Simulation summary

DFT (PBEsol) gives Tl2ZrBr5I (space group I4mm) (remark: without LO-TO splitting) a top zone-centre optical mode of 228 cm-1.

DFT (PBEsol) predicts that Ge2BiSbSe5 (space group Cm) (uniaxial strain ε = +1% along [100]) (remark: without LO-TO splitting) has a top zone-centre optical mode of 185 cm-1.

DFT (PBEsol) predicts that AgCNS (space group R3m) (uniaxial strain ε = +1% along [1-100]) (remark: without LO-TO splitting) has a top zone-centre optical mode of 2164 cm-1. As measured, unstrained AgCNS (C2/c) has a highest zone-centre phonon of 2150 cm⁻¹ (powder, Raman).

HSE06 hybrid DFT predicts that LiB (space group P63/mmc) (remark: without LO-TO splitting) has a top zone-centre optical mode of 1403 cm-1.

DFT (PBEsol) predicts that GaAl2P3 (space group I-4m2) (remark: without LO-TO splitting) has a top zone-centre optical mode of 448 cm-1.

r2SCAN meta-GGA gives Zn2SnGeN4 (space group I-4) (uniaxial strain ε = +1% along [001]) (remark: without LO-TO splitting) a top zone-centre optical mode of 718 cm-1.

PET-OMat-S (machine-learned potential) predicts that Ru2GaGe (space group Fm-3m) (remark: without LO-TO splitting) has a top zone-centre optical mode of 209 cm-1.

PET-MAD-S 1.6 (machine-learned potential) gives ordered Sr0.5Ca0.5Ag (space group Fm-3m) (remark: without LO-TO splitting) a top zone-centre optical mode of 161 cm-1.

PET-MAD-S 1.6 (machine-learned potential) gives AgCaYF6 (space group P3) (remark: without LO-TO splitting) a top zone-centre optical mode of 417 cm-1.

SevenNet-l3i5 (machine-learned potential) gives Li6OTe2 (space group P-3m1) (remark: without LO-TO splitting) a top zone-centre optical mode of 496 cm-1.

PET-OMat-S+D3(BJ) (machine-learned potential) predicts that ordered Cs0.5Rb0.5Te (space group Pmc21) ((001)-plane biaxial strain: +2%) (remark: without LO-TO splitting) has a top zone-centre optical mode of 156 cm-1.

HISS gives R-Nb2O5 (space group C2/m) (-3% uniaxial strain along [001], other dimensions held) (remark: without LO-TO splitting) a top zone-centre optical mode of 870 cm-1. In experiments on unstrained Nb2O5 (N, C2/m), the highest zone-centre phonon is 995 cm⁻¹ (298 K).

PET-MAD-S 1.6+D3(BJ) (machine-learned potential) predicts that SiF4 (space group I-43m) (at 4 GPa) (remark: without LO-TO splitting) has a top zone-centre optical mode of 972 cm-1.

HSE06 hybrid DFT predicts that HfNb2N (space group P4/nmm) (+3% biaxial strain in the (001) plane) (remark: without LO-TO splitting) has a top zone-centre optical mode of 579 cm-1.

PET-OMAD-S (machine-learned potential) gives In3Al2P2Sb3 (space group R3m) (remark: without LO-TO splitting) a top zone-centre optical mode of 340 cm-1.

r2SCAN meta-GGA gives Cu2IrAg (space group P4/mmm) (remark: without LO-TO splitting) a top zone-centre optical mode of 240 cm-1.

PET-OMat-S (machine-learned potential) gives Au3InAl2 (space group P4/mmm) (remark: doubtful: it relaxed to a cell whose proportions differ from the given one's by over 8%; without LO-TO splitting) a top zone-centre optical mode of 237 cm-1.

r2SCAN meta-GGA predicts that TiIrRhSn (space group I-4m2) (remark: doubtful: differences from other cells or methods may come from unequal k-meshes, smearings or other settings; without LO-TO splitting) has a top zone-centre optical mode of 258 cm-1.

HSE06 hybrid DFT predicts that Mn2CoIn (space group F-43m) ((111)-plane biaxial strain: -1.5%) (remark: not the ground state; doubtful; without LO-TO splitting) has a top zone-centre optical mode of 227 cm-1.

SevenNet-0 (machine-learned potential) predicts that ordered Sn0.25Ge0.125Si0.625 (space group P-42m) (remark: without LO-TO splitting) has a top zone-centre optical mode of 390 cm-1.

HSE06 hybrid DFT predicts that BaLaCu2Zn2 (space group P-3m1) (remark: without LO-TO splitting) has a top zone-centre optical mode of 145 cm-1.

DFT-LDA predicts that Ba2ScNaO4 (space group P4/mmm) (remark: without LO-TO splitting) has a top zone-centre optical mode of 566 cm-1.

r2SCAN meta-GGA predicts that TaW3Mo4 (space group Pmmm) ((100)-plane biaxial strain: +1.5%) (remark: without LO-TO splitting) has a top zone-centre optical mode of 251 cm-1.

DFT (PBEsol) predicts that CoCu2In2 (space group P3m1) (at a pressure of 4 GPa) (remark: without LO-TO splitting) has a top zone-centre optical mode of 240 cm-1.

r2SCAN meta-GGA predicts that Pd7In (space group I4/mmm) (remark: without LO-TO splitting) has a top zone-centre optical mode of 208 cm-1.

r2SCAN meta-GGA predicts that CsRb2TlCl4 (space group P2/m) (remark: without LO-TO splitting) has a top zone-centre optical mode of 151 cm-1.

DFT (PBEsol) gives Ir4Bi4TeSe3 (space group R3) (remark: without LO-TO splitting) a top zone-centre optical mode of 211 cm-1.

r2SCAN meta-GGA gives LuNbO4 (space group P2/c) (remark: without LO-TO splitting) a top zone-centre optical mode of 807 cm-1.

MACE-MPA-0 (machine-learned potential) predicts that TaNiCuAl (space group F-43m) (remark: without LO-TO splitting) has a top zone-centre optical mode of 283 cm-1.

SevenNet-l3i5 (machine-learned potential) predicts that Au2Ag3In (space group P-6m2) (remark: without LO-TO splitting) has a top zone-centre optical mode of 155 cm-1.

DFT (PBEsol) gives Ru2Co2Ni (space group P2/m) (remark: without LO-TO splitting) a top zone-centre optical mode of 281 cm-1.

r2SCAN meta-GGA predicts that Ca3PbS4 (space group P4/mmm) (at a pressure of 6 GPa) (remark: without LO-TO splitting) has a top zone-centre optical mode of 303 cm-1.